Ag2Au3Zn (space group P4/mmm)
functional: r²SCAN
electronic density of states near the Fermi level (within about 0.2 eV): 0.264 states/eV per atom

Mg2ZnS2Se (space group Cmc21)
functional: GGA-PBEsol
compression modulus: 60 GPa

monoclinic sulfuryl azide fluoride (N3SO2F) (space group Cc, No. 9)
functional: LDA
cell volume per atom: 13 A^3/atom

monoclinic Cd6S5Te (space group Cm, No. 8)
functional: GGA-PBEsol
lowest Γ-point phonon frequency excluding acoustic modes (imaginary reported as negative): 26.54 cm-1

hexagonal Ag3Cu (space group P63/mmc, No. 194)
functional: GGA-PBEsol
cell volume per atom: 15 A^3/atom

Sn3As2Se6 (space group P-3)
functional: HISS
cell volume per atom: 28 A^3/atom

cubic Co3PdMn4 (space group Im-3m, No. 229), constrained to the Co3NiMn4 lattice
functional: r²SCAN
avg. NN distance rNN: 2.478 Å
average of the 8 shortest interatomic distances from the Pd site: 2.478 Å

monoclinic RbKTl2Br4 (space group P2/m, No. 10)
functional: LDA
electron effective mass m*: 0.38 mₑ

tetragonal SrZn2GaGe (space group I4mm, No. 107)
functional: HSE
compression modulus: 58 GPa

GaSiO3 (space group P-31m), +1.5% shear strain between [0001] and [11-20]
functional: MACE-MPA-0+D3(BJ) (machine-learned potential)
strain energy: 0.261 meV atom⁻¹
tangential stress: 0.482 GPa

zircon-type yttrium vanadate
functional: HISS+SOC
calculated smallest direct gap: 5.393 eV
measured: band gap = 3.8 eV (zircon, single crystal, optical absorption and reflectance)

CsLi5Bi2 (space group P3m1)
functional: TASK
calculated band gap Eg: 1.5 eV